DFT results

Within Boltzmann equation in r2SCAN, HgGa₄As₄S (No. 160) is found to have a coherence fraction κC/(κP + κC) at room temperature from r2SCAN BTE calculations of 2.00 %, a r2SCAN Boltzmann-transport lattice thermal conductivity anisotropy (highest/lowest direction) at room temperature of 4.23, a lowest directional κL at room temperature (r2SCAN, phonon BTE) of 1.90 W/(m K), an average phonon linewidth-to-frequency ratio at room temperature from the Boltzmann transport equation with r2SCAN of 1.40 % and an average lattice thermal conductivity at room temperature (r2SCAN) of 6 W/(m K).
Ag₂FeGeS₄ (No. 31) was studied in DFT-r2SCAN, where its TDDFT absorption depth at 30.4 nm equals 33.3 nm, its TDDFT absorption depth at 58.4 nm equals 15.9 nm, its reflectivity at 30.4 nm (TDDFT) equals 0.27 % and its reflectivity at 58.4 nm (TDDFT) equals 6.6 %.
LiCdBO₃ (No. 2) (gap: HSE06, wavelength: 589, thickness: 500) was studied in r2SCAN with independent particles and HSE06's gap, where absorption reaches 1 per μm (remark: 0.82 eV above the gap), where its threshold energy hν for an absorption coefficient of 1 per micron equals 5.12 eV.
Within PBE0, of the electrons alone, at long wavelengths, BiAl(BO₃)₂ (No. 5) is found to have a birefringence δ of 0.128 and a RI of 1.653.
Within DFT-r2SCAN, ZrTiN₂ (No. 166) is found to have a shear modulus of elasticity of 167 GPa and a tensile modulus of 415 GPa.
Within r2SCAN+rVV10, Ca2WO5 (P21/c) is found to have a theoretical band-gap energy of 3.20 eV.
Within DFT-r2SCAN, Sr4Pt (Cmce) is found to have an ωp,mid/ωp,max (principal values) of 0.85, a solar absorptance of a flat surface of 38 %, a T_vis (daylight, 10 nm thick film) of 56 %, a Q_LSP (−ε′/ε″) at 633 nm of 0.94, a 633 nm reflectivity of 63 % and a reflectance difference between polarizations at 633 nm of 5 points.
HgZn3Te4 (Pmn21) was studied in AMSET without the carriers' screening of phonons (r2SCAN's bands fitted to HSE06's, with spin-orbit coupling), where its maximum n-type power factor along the best axis at 600 K (AMSET) equals 5.8 μW/(cm K²), its n-type electrical conductivity from AMSET at a carrier density of 10¹⁹ cm⁻³ and T = 600 K equals 292 S/cm and its AMSET-calculated mobility at 600 K for an electron concentration of 10¹⁹ cm⁻³ equals 182 cm²/Vs.
Within DFT-r2SCAN, Rb₂VF₄ (No. 139) is found to have a shear modulus of elasticity of 22.7 GPa and a tensile modulus of 59 GPa.
AgAsO₃ (No. 148) was studied in HSE06 with spin-orbit coupling where it matters, averaged at 300 K, over all directions, where its HSE06 mean hole effective mass mh* equals 1.68 mₑ.
Within r2SCAN+U, BeCr₂O₄ (No. 62) is found to have a bulk modulus B of 222 GPa.
Within r2SCAN+rVV10, an olivine-type Mg₂SiSe₄(121) slab is found to have a surface energy γ of 0.55 J/m2.
Mg₃RuO₆ (No. 148) was studied in DFT-r2SCAN, where its theoretical band-gap energy equals 0.00 eV.
Within a fit to the RPA's screening (on r2SCAN's bands), ZrSn2O6 (P-31m) is found to have a screening wave vector of 1.44 Å⁻¹.
Within DFT-r2SCAN, α-Mg₂V₂O₇ is found to have a r2SCAN phonon thermal conductivity κph in the direction of best heat conduction at room temperature of 7.38 W/(m K).
InAsS₄ (No. 82) was studied in DFT-HSE06, where its theoretical smallest direct gap equals 3.31 eV and its theoretical band gap including spin-orbit coupling equals 2.93 eV.
Within DFT-r2SCAN, a Fe₈Ga₂Si(201̄) slab (No. 12) is found to have a work function Φ of 4.56 eV.
orthorhombic Bi₂SiO₅ (No. 36) (temperature: 300, mass of: Si, mass: 72.6) was studied in Boltzmann equation in the hybrid HSE06, with Si's mass set to 72.6, where its ⟨κl⟩ (300 K, BTE, HSE06, one element assigned a different mass) equals 1.74 W/(m K), its lattice thermal conductivity along the most conductive direction at room temperature from the Boltzmann transport equation (HSE06, atomic mass of one element changed) equals 2.64 W/(m K), its smallest eigenvalue of κ_lat (HSE06, phonon BTE, T = 300 K, one element's mass altered) equals 1.09 W/(m K), its HSE06 BTE anisotropy factor of κ_lat (max/min over directions) at room temperature with the mass of one atomic species changed equals 2.42, its average isotopically pure lattice thermal conductivity at room temperature (BTE, HSE06, atomic mass of one element changed) equals 1.74 W/(m K) and its mean relative phonon linewidth at room temperature (BTE, HSE06, one element's mass changed) equals 4.47 %.
Measurements on MgSe (zinc blende, F-43m) find a band gap of 4.05 eV (300 K). Within DFT-HSE06, rock-salt MgSe (Fm-3m) is found to have a theoretical band-gap energy of 2.66 eV.
Within r2SCAN+U, CaCuV2O7 (P21/c) is found to have a mass per unit volume of 3.59 g/cc and a signed distance to the hull of all other phases (positive above) of 29 meV/atom.
orthorhombic ZnSnN₂ (No. 33) was studied in DFT-r2SCAN, where its bulk modulus B equals 151 GPa.
Within optB86b-vdW, Mg₂In₂S₅ (No. 164) is found to have a mass per unit volume of 3.61 g/cc and a signed distance to the hull of all other phases (positive above) of 28 meV/atom.
Measurements on YCu2In (Fm-3m) find a volume of 17.98 Å³/atom (diffraction). Within DFT-r2SCAN, L21 YCu₂In is found to have a V/N of 17.9 Å³ per atom.
MgHg₂Te₃ (No. 9) (temperature: 300, mass of: Mg, mass: 200.6) was studied in Boltzmann equation in r2SCAN, with Mg's mass set to 200.6, where its Tr(κph)/3 at room temperature from the phonon Boltzmann equation at the r2SCAN level, with one atomic species assigned a different mass equals 0.74 W/(m K), its phonon thermal conductivity κph in the highest-κ direction at room temperature, from the Boltzmann equation with r2SCAN and a modified mass for one element equals 0.80 W/(m K), its lowest directional κL at room temperature (r2SCAN, phonon BTE, mass of one element altered) equals 0.66 W/(m K), its κL,max/κL,min at room temperature (r²SCAN, BTE, mass of one element modified) equals 1.20, its orientationally averaged lattice thermal conductivity κl at room temperature with monoisotopic elements and mass substitution on one species (Peierls–Boltzmann equation, r2SCAN) equals 0.74 W/(m K) and its average phonon linewidth-to-frequency ratio at room temperature from the r2SCAN Boltzmann transport equation with the mass of one element modified equals 5.12 %.